Calculated properties

| Crystal | Symmetry | Theory | Volume after relaxation with a machine learning potential [Å^3/atom] | Formation energy from a machine learning potential at its own optimized geometries [eV/atom] | Energy relative to competing phases from a machine-learning potential at its own optimized geometries [meV atom⁻¹] | measured |
|---|---|---|---|---|---|---|
| orthorhombic Rh2CaO4 | Pnma, No. 62 | the learned potential PET-MAD, at its own relaxed structure and not DFT's | 10.90 | -1.655 | 10 | volume 10.48 Å³/atom (diffraction) |
| monoclinic NbTaGe2As6 | C2, No. 5 | the learned potential PET-MAD, at its own relaxed structure and not DFT's | 21.05 | -0.124 | 236 | - |
| WN2 | I-42d | the learned potential PET-MAD, at its own relaxed structure and not DFT's | 22.78 | -0.231 | 179 | WN2 (R-3m): volume 13.18 Å³/atom (diffraction) |
| tetragonal Ti5As3 | P4/nmm, No. 129 | the learned potential PET-MAD, at its own relaxed structure and not DFT's | 16.39 | -0.946 | 92 | - |
| trigonal Ga2Fe2Ge | P-3m1, No. 164 | the learned potential PET-OMATPES, at its own relaxed structure and not DFT's | 14.88 | -0.003 | 94 | - |
| orthorhombic Ga5Ta2Ge4 | Pmma, No. 51 | the learned potential PET-MAD, at its own relaxed structure and not DFT's | 18.74 | -0.038 | 135 | - |
| Ta2Ge | I4/mmm | the learned potential PET-MAD, at its own relaxed structure and not DFT's | 16.97 | -0.284 | 99 | - |
| triclinic Mg9N2Te6 | P1, No. 1 | the learned potential PET-MAD, at its own relaxed structure and not DFT's | 29.27 | -0.867 | 170 | - |
| orthorhombic NbTi3As5 | Cmcm, No. 63 | the learned potential PET-MAD, at its own relaxed structure and not DFT's | 18.62 | -0.717 | 201 | - |
| AuIrO4 | P2/m | the learned potential PET-MAD, at its own relaxed structure and not DFT's | 12.88 | -0.421 | 111 | - |
| rhombohedral TaO (tantalum monoxide) | R-3m, No. 166 | the learned potential PET-MAD, at its own relaxed structure and not DFT's | 14.11 | -2.039 | 134 | TaO (Fm-3m): volume 10.50 Å³/atom (diffraction) |
| orthorhombic zirconium(IV) nitride | - | the learned potential PET-MAD, at its own relaxed structure and not DFT's | 11.84 | -1.760 | 64 | Zr3N4 (I-43d): volume 10.94 Å³/atom (diffraction) |
| orthorhombic Al2TeS4 | Pnnm, No. 58 | the learned potential PET-MAD, at its own relaxed structure and not DFT's | 23.71 | -0.835 | 54 | - |
| orthorhombic Sr3P2 (strontium phosphide) | Pnma, No. 62 | the learned potential PET-MAD, at its own relaxed structure and not DFT's | 33.16 | -1.232 | 56 | Sr3P2 (phase not stated): formation enthalpy -152 kcal/mol, or -1.32 eV/atom (298 K) |
| cubic Cu3WAs4 | P-43m, No. 215 | the learned potential PET-MAD, at its own relaxed structure and not DFT's | 21.02 | 0.117 | 147 | - |
| Ca2PtP4 | P21/c | the learned potential PET-MAD, at its own relaxed structure and not DFT's | 20.49 | -1.032 | 32 | - |
| Ba2Ag3Au6 | R-3c | the learned potential PET-MAD, at its own relaxed structure and not DFT's | 23.26 | -0.446 | 31 | - |
| TiIn3 | Pm-3m | the learned potential PET-MAD, at its own relaxed structure and not DFT's | 21.16 | -0.091 | 109 | - |
| monoclinic AlGa6Fe | P2_1, No. 4 | the learned potential PET-OMATPES, at its own relaxed structure and not DFT's | 17.30 | 0.004 | 80 | - |
| monoclinic TaS3 (tantalum trisulfide) | P2_1/m, No. 11 | the learned potential PET-MAD, at its own relaxed structure and not DFT's | 18.46 | -0.906 | 46 | TaS3 (C2/m): volume 19.46 Å³/atom (293 K, diffraction) |
| BaZn6 | Cmmm | the learned potential PET-MAD, at its own relaxed structure and not DFT's | 19.31 | -0.190 | 72 | - |
| AlCrSe3 | C2/m | the learned potential PET-OMATPES, at its own relaxed structure and not DFT's | 24.64 | -0.950 | 57 | - |
| tetragonal Mg3N2 (magnesium nitride) | P-4m2, No. 115 | the learned potential PET-MAD, at its own relaxed structure and not DFT's | 13.09 | -0.608 | 316 | Mg3N2 (cubic, Ia-3): formation enthalpy -461 kJ/mol |
| GaHfO3 | P21/c | the learned potential PET-MAD, at its own relaxed structure and not DFT's | 13.24 | -2.941 | 43 | - |
| monoclinic Zr2SrO5 | C2/m, No. 12 | the learned potential PET-MAD, at its own relaxed structure and not DFT's | 14.76 | -3.562 | 105 | - |
| tetragonal YSi2N3 | P4bm, No. 100 | the learned potential PET-MAD, at its own relaxed structure and not DFT's | 12.76 | -1.265 | 185 | - |
| orthorhombic Ta3GaN6 | Cmc2_1, No. 36 | the learned potential PET-MAD, at its own relaxed structure and not DFT's | 10.59 | -1.006 | 139 | - |
| trigonal Pt2As | P-3m1, No. 164 | the learned potential PET-MAD, at its own relaxed structure and not DFT's | 22.32 | 0.021 | 344 | - |
| monoclinic MoZr2N4 | C2/m, No. 12 | the learned potential PET-MAD, at its own relaxed structure and not DFT's | 12.23 | -1.343 | 50 | - |
| Zn2Ru2O5 | Pm | the learned potential PET-MAD, at its own relaxed structure and not DFT's | 11.19 | -1.263 | 66 | - |
| rhombohedral ZrCaSr3O6 | R-3c, No. 167 | the learned potential PET-MAD, at its own relaxed structure and not DFT's | 15.30 | -3.272 | 45 | - |
| monoclinic ZrPb2O5 | Cc, No. 9 | the learned potential PET-MAD, at its own relaxed structure and not DFT's | 14.69 | -1.950 | 152 | - |